trigonal Sc2Ge2Te5 in P-3m1, no. 164, +3% uniaxial strain along [1-100], other dimensions held by PBEsol0 => calculated Eg^dir 1.610 eV
orthorhombic dicalcium silicide, -3% uniaxial strain along [010] by GW (G0W0 from PBE) => calculated Eg^dir 0.783 eV; vs measured: unstrained Ca2Si (Pnma): band gap = 0.9 eV (298 K)
hexagonal ordered W0.5Mo0.5Se2 in P-6m2, no. 187, -1.5% uniaxial strain along [0001] by GW (G0W0 from PBE) => calculated Eg^dir 1.755 eV; vs measured: unstrained W0.5Mo0.5Se2 (alloy, P63/mmc): smallest direct gap = 1.6 eV (80 K, reflectance)
orthorhombic ordered In0.75Ga0.25P in Amm2, no. 38, +1.5% biaxial strain in the (001) plane by GW (G0W0 from PBE) => calculated Eg^dir 1.063 eV; vs measured: In0.75Ga0.25P (P63mc): band gap = 1.6 eV (nanostructure, 10 K, photoluminescence assigned to band-to-band emission)
monoclinic ordered Sn0.5Ge0.5S0.5Se0.5 in Pm, no. 6, +0.75% shear strain between [010] and [100] by rev-vdW-DF2 => calculated Eg^dir 0.942 eV
orthorhombic IrNbS in Pmn2_1, no. 31, on the lattice of IrSbS by DFT-r2SCAN (remark: doubtful) => calculated Eg^dir 0.893 eV
ordered In0.5Ga0.5S0.25Se0.75, freestanding sheet, +1.2% biaxial strain in its plane by DFT-r2SCAN => calculated Eg^dir 1.919 eV
CsTlClF2 in Imm2 by HSE06@PBE => calculated Eg^dir 3.940 eV